Formula; Symmetry; Case; Method; Remark; Result; experiment
tin disulfide; R-3m; -; RS-DDH; -; "theoretical largest Eg near the Fermi energy 2.397 eV; theoretical gap between the highest occupied and lowest unoccupied levels 2.397 eV"; SnS2 (P-3m1): band gap = 2.28 eV (single crystal, XPS and inverse photoemission)
In₃AlAsSb₃; Pmm2; Ge_Al defect, sublattice concentration 1/4; HSE06; -; "theoretical largest Eg near the Fermi energy 0.205 eV; theoretical gap between the highest occupied and lowest unoccupied levels 0.000 eV"; -
Na2H2Ni3P2O10; P-1; S substituting for O (site 3 of 4), 1 in 20; LDA; -; "theoretical largest Eg near the Fermi energy 0.354 eV; theoretical gap between the highest occupied and lowest unoccupied levels 0.354 eV"; -
MnC₂N₂S₂; P-1; -; HSE06; -; "theoretical largest Eg near the Fermi energy 3.495 eV; theoretical gap between the highest occupied and lowest unoccupied levels 3.495 eV; maximum spin magnetic moment on a single atom 4.022 Bohr magnetons"; MnC2N2S2 (C2/m): band gap = 4.2 eV (powder, diffuse reflectance), ordered moment = 4.02 μB (for Mn, 1.5 K, neutron powder diffraction)
Ag₃TaSe₂Te₂; Cmm2; Br_Te defect, sublattice concentration 1/8; LC-ωPBE; doubtful; theoretical largest Eg near the Fermi energy 6.225 eV; -
Cu₄MnSi₂S₇; P1; neutral V_S defect (site 2 of 4), 28-atom host supercell; r2SCAN+rVV10; -; "theoretical largest Eg near the Fermi energy 1.131 eV; theoretical gap between the highest occupied and lowest unoccupied levels 1.131 eV"; -
PtS; P42/mmc; -; DD-r2SCANH; -; "theoretical largest Eg near the Fermi energy 1.256 eV; theoretical gap between the highest occupied and lowest unoccupied levels 1.256 eV"; band gap = 1.4 eV (powder, diffuse reflectance)
ScIn₃Ga₄N₈; Pm; C_N defect (site 8 of 8), sublattice concentration 1/16; HSE06; -; "theoretical largest Eg near the Fermi energy 1.772 eV; theoretical gap between the highest occupied and lowest unoccupied levels 0.000 eV"; -
Cd₃STe₂; P3m1; neutral V_Te defect (site 4 of 4), 48-atom host supercell; RS-DDH; -; "theoretical largest Eg near the Fermi energy 1.087 eV; theoretical gap between the highest occupied and lowest unoccupied levels 1.087 eV"; -
CsCuBr3; I4/mmm; neutral Br vacancy (site 2 of 2), 30-atom cell; PBEsol; -; "theoretical largest Eg near the Fermi energy 2.000 eV; theoretical gap between the highest occupied and lowest unoccupied levels 0.000 eV"; undoped CsCuBr3 (orthorhombic, face-sharing octahedral dimers, C2221): band gap = 1.8 eV (powder, 300 K, diffuse reflectance UV-Vis)
In3Ga2P4As; Cm; neutral P vacancy (site 2 of 4), 30-atom cell; HSE06; -; "theoretical largest Eg near the Fermi energy 1.185 eV; theoretical gap between the highest occupied and lowest unoccupied levels 0.000 eV"; -
In₃GaP₄; I2₁2₁2₁; neutral P_In defect (site 2 of 3), 32-atom host supercell; HSE06; -; "theoretical largest Eg near the Fermi energy 0.509 eV; theoretical gap between the highest occupied and lowest unoccupied levels 0.000 eV; maximum spin magnetic moment on a single atom 0.035 Bohr magnetons"; In0.75Ga0.25P (P63mc): band gap = 1.6 eV (nanostructure, 10 K, photoluminescence assigned to band-to-band emission)